First-principles data

When fluorite-type NiSi2 (ε_biax = +1.2% in the (111) plane) is calculated with DFT (PBEsol), the DOS near E_F (about ±0.2 eV) is 0.303 states/eV per atom, the average electron speed at the Fermi level is 6.528 10⁵ m/s, the direction-averaged Drude plasma frequency is 5.599 eV, the ab-plane unscreened plasma frequency is 5.696 eV, the c-axis Drude plasma frequency is 5.402 eV and the direction-averaged resistivity scaling figure of merit (ρ_0λ) is 12.63 10⁻¹⁶ Ω m². Measurements on unstrained NiSi2 (Fm-3m) find a plasma energy of 4.6 eV (Drude fit to optical constants). Measurements on unstrained NiSi2 (Fm-3m) find a plasma energy of 4.6 eV.
We ran DFT (r2SCAN) on YHfZr2N (P4/mmm) (on the lattice of ScHfZr2N) and found that its DOS near E_F (about ±0.2 eV) is 0.882 states/eV per atom, its direction-averaged Drude plasma frequency is 4.237 eV, its ab-plane unscreened plasma frequency is 4.381 eV, its c-axis Drude plasma frequency is 3.933 eV, its direction-averaged resistivity scaling figure of merit (ρ_0λ) is 10.83 10⁻¹⁶ Ω m² and its basal-plane resistivity scaling figure of merit (ρ_0λ) is 10.03 10⁻¹⁶ Ω m².
We ran vdW-DF2 on NbPt4 (I4/m) and found that its DOS near E_F (about ±0.2 eV) is 1.114 states/eV per atom.
We ran hybrid DFT (HSE06) on TiRuC (Pmn21) and found that its DOS near E_F (about ±0.2 eV) is 0.191 states/eV per atom.
When Zr3Li3Cu2 (P-62m) is calculated with DFT (r2SCAN), the DOS near E_F (about ±0.2 eV) is 0.812 states/eV per atom.
When La2NiAg (R3m) is calculated with DFT (PBEsol), the DOS near E_F (about ±0.2 eV) is 0.787 states/eV per atom, the average electron speed at the Fermi level is 3.092 10⁵ m/s, the G_VRH is 10.29 GPa, the Hill Young's modulus E_H is 28.99 GPa, the C11 is 59.10 GPa and the C12 is 50.23 GPa.
When Ba2ZnAgN (P4/mmm) is calculated with DFT (PBEsol), the DOS near E_F (about ±0.2 eV) is 0.608 states/eV per atom, the G_VRH is 23.40 GPa, the Hill Young's modulus E_H is 60.02 GPa, the C11 is 84.76 GPa, the C12 is 21.79 GPa and the C13 is 27.10 GPa.
When La3P2S (P-3m1) is calculated with PBEsol+D3(BJ), the DOS near E_F (about ±0.2 eV) is 0.293 states/eV per atom.
We ran DFT (PBEsol) on TaVGa (Imma) (ε_biax = +0.5% in the (100) plane) and found that its DOS near E_F (about ±0.2 eV) is 0.743 states/eV per atom, its E_strain is 0.728 meV atom⁻¹ and its mean in-plane stress (negative in compression) is 1.650 GPa.
We ran HLE17 on Ti3Ru (Immm) and found that its DOS near E_F (about ±0.2 eV) is 1.265 states/eV per atom and its average electron speed at the Fermi level is 2.533 10⁵ m/s.
We ran DFT (PBEsol) on SrAgNiZn (R3m) (on the lattice of SrIrNiZn) and found that its DOS near E_F (about ±0.2 eV) is 0.472 states/eV per atom, its average electron speed at the Fermi level is 4.859 10⁵ m/s, its direction-averaged Drude plasma frequency is 4.197 eV, its ab-plane unscreened plasma frequency is 4.897 eV, its c-axis Drude plasma frequency is 2.213 eV and its direction-averaged resistivity scaling figure of merit (ρ_0λ) is 16.89 10⁻¹⁶ Ω m².
When BaAgZn2Ga (Imm2) (at 3 GPa) is calculated with hybrid DFT (HSE06), the DOS near E_F (about ±0.2 eV) is 0.348 states/eV per atom.
When CsCl-type IrAl (ε_biax = +0.75% in the (110) plane) is calculated with DFT (PBEsol), the DOS near E_F (about ±0.2 eV) is 0.283 states/eV per atom, the average electron speed at the Fermi level is 3.548 10⁵ m/s, the E_strain is 1.991 meV atom⁻¹ and the mean in-plane stress (negative in compression) is 3.154 GPa.
When Sr6AuN (C2/m) is calculated with optB86b-vdW, the DOS near E_F (about ±0.2 eV) is 0.748 states/eV per atom.
We ran hybrid DFT (HSE06) on Hf2MgN (Cmcm) (on the lattice of Hf2ZnN) and found that its DOS near E_F (about ±0.2 eV) is 0.294 states/eV per atom.
When Nb2GaC MAX phase (ε_biax = -0.75% in the (0001) plane) is calculated with HISS, the DOS near E_F (about ±0.2 eV) is 0.312 states/eV per atom, the E_strain is 1.639 meV atom⁻¹ and the mean in-plane stress (negative in compression) is -2.736 GPa.